Simulation summary

r2SCAN+rVV10 gives the (110) copper germanium sulphide surface (Cmc2₁, orthorhombic) (11.1 Å thin film) a surface energy of 0.59 J/m².
PET-OMat-S (machine-learned potential) gives AuTi₄C₂As (P-6m2, hexagonal) a lowest optical phonon at the zone centre (negative if imaginary) of 72.00 cm⁻¹.
r2SCAN meta-GGA predicts that a neutral Sr vacancy (V_Sr) in Sn₂Mg₆Sr (P4/mmm, tetragonal) (36 atoms per supercell) has a mean outward shift of the defect site's first shell of neighbours of -0.032 Å and a largest shift of a host atom of 0.055 Å.
r2SCAN+rVV10 predicts that Al on the Ga site (Al_Ga) in GaMnGe (P4/nmm, tetragonal) (1 of 8 replaced) (remark: doubtful: it includes the strain energy of another functional's geometry) has a substitution energy of -0.23 eV.
r2SCAN meta-GGA predicts that a (110) film of Au₂MnMg (≈9 Å thick, Mg → Cd substitution at the outermost Mg sites) (remark: doubtful) has a spin polarisation near the Fermi level of -18.03 %.
r2SCAN meta-GGA gives Ga₆Ta₁₀C (P-31m, trigonal) a density of states within about 0.4 eV of the Fermi level of 0.428 states/eV per atom.
r2SCAN meta-GGA gives the (110) FeRu₂Ta surface (Fm-3m, cubic) (8.6 Å thin film) a work function of 4.70 eV.
HSE06+D3(BJ) predicts that Zr₂Hf₃S₆Te₄ (P1, triclinic) has a density of states within about 0.4 eV of the Fermi level of 0.145 states/eV per atom.
PET-OMat-S (machine-learned potential) gives the (100) Cu₅Au surface (Cmmm, orthorhombic) (7.3 Å thin film) a surface energy of 1.43 J/m².
AM05 gives Cu₅U (F-43m, cubic) a density of states within about 0.4 eV of the Fermi level of 2.483 states/eV per atom.
r2SCAN meta-GGA predicts that Ge on the Al site (Ge_Al) in AlGaCu₂Te₄ (I-4, tetragonal) (1 of 4 replaced) has a substitution energy of 1.81 eV.
HSEsol gives OsPbBaO₆ (P312, trigonal) a computed widest gap near the Fermi level of 0.930 eV and a computed gap between filled and empty levels of 0.930 eV.
DFT-LDA predicts that Sb substituting for Ir in NiAs-type IrSn (P63/mmc) (5.56% Sb) has a density of states within about 0.4 eV of the Fermi level of 0.457 states/eV per atom.
HSE06 hybrid DFT gives Cs2SCl4Br2 (I4/mmm) a computed smallest direct gap of 2.999 eV and a hole mass (harmonic mean over directions) of 1.909 m_e.
DFT (PBEsol) gives the (110) surface of Sr5AgZn4 (P4/mmm) (5.4 Å film) a work function of 2.58 eV.
DFT (PBEsol) predicts that a neutral C interstitial (Cᵢ) in AlB2-type niobium diboride (P6/mmm, hexagonal) (24-atom supercell, Nb-rich conditions) has a defect formation energy of 6.22 eV.
r2SCAN meta-GGA gives PtMnTe₄ (P2/m, monoclinic) a net moment of 0.52 μB per atom.
DFT (PBEsol) gives HgLi₂HF₆ (C2/m, monoclinic) an elastic Debye temperature of 318.9 K.
r2SCAN meta-GGA gives the (100) surface of NiTaO4 (I41md) (9.8 Å film) (remark: doubtful: two programs disagree under PBEsol) a net moment of 0.17 μB per atom.
HSE06 hybrid DFT predicts that S on the Cl site (S_Cl) (6-fold site) in RbCl₂ (I4/mmm, tetragonal) (1 of 20 replaced) (remark: doubtful) has a computed widest gap near the Fermi level of 1.288 eV.
HSE06 hybrid DFT gives Ag substituting for Pd in PdNi3GeSi3 (R3) (1 in 4) a density of states within about 0.4 eV of the Fermi level of 0.284 states/eV per atom.
DFT (PBEsol) gives the (100) surface of Tl2MnSnTe4 (I-42m) (8.4 Å film) (remark: not the ground state) a computed band gap of 0.50 eV.
r2SCAN meta-GGA predicts that a neutral Ga vacancy in CuGaAl (P4/nmm) (24-atom cell, from the pure elements) has a defect formation energy of 1.63 eV.
optPBE-vdW predicts that AlB2-type chromium diboride (P6/mmm, hexagonal) has a density of states within about 0.4 eV of the Fermi level of 0.700 states/eV per atom, a spin polarisation near the Fermi level of 42.62 % and a largest spin moment on one atom of 1.265 μB. In experiments on it, the ordered moment is 0.5 μB (hexagonal C32 (AlB2-type), single crystal, for Cr, neutron scattering).
r2SCAN+D3(BJ)-ATM gives the (001) RbSbO₂ surface (C2/c, monoclinic) (7.0 Å thin film) an ionization potential of 4.51 eV.
DFT (PBEsol) predicts that Ge on the Nb site (Ge_Nb) in Au₂Nb (P6/mmm, hexagonal) (1 of 9 replaced) has a density of states within about 0.4 eV of the Fermi level of 0.449 states/eV per atom.
BEEF-vdW predicts that neutral Ir on the Ta site (Ir_Ta) (site 2 of 2) in ZnIr₅Ta₄ (P4/mmm, tetragonal) (40 atoms per supercell) has a density of states within about 0.4 eV of the Fermi level of 0.686 states/eV per atom.
TM gives a neutral O vacancy (V_O) in LaOH (F-43m, cubic) (24-atom cell, chemical potentials of the pure elements) a defect formation energy of 6.43 eV.
HSE06 hybrid DFT predicts that a neutral La vacancy in SrLaAg2Ge2 (P-3m1) (24-atom cell, from the pure elements) (remark: doubtful: it includes the strain energy of another functional's geometry) has a defect formation energy of 4.51 eV.
r2SCAN meta-GGA predicts that a neutral Ge vacancy in SnCo3Ge2 (P6/mmm) (36-atom cell) has a mean outward shift of the defect site's first shell of neighbours of 0.033 Å and a largest shift of a host atom of 0.106 Å.
DFT (PBEsol) gives O on the F site (O_F) (3-fold site) in orthorhombic perovskite potassium trifluoromanganate (Pnma, orthorhombic) (8.33% O-doped) (remark: not the ground state) a net spin moment of the cell of 19 μB and a largest spin moment on one atom of 4.238 μB.
PET-OMat-S (machine-learned potential) gives MgRuCoSi (F-43m) a longitudinal speed of sound in a polycrystal of 6.464 km/s, a transverse speed of sound in a polycrystal of 3.523 km/s and an elastic Debye temperature of 502.8 K.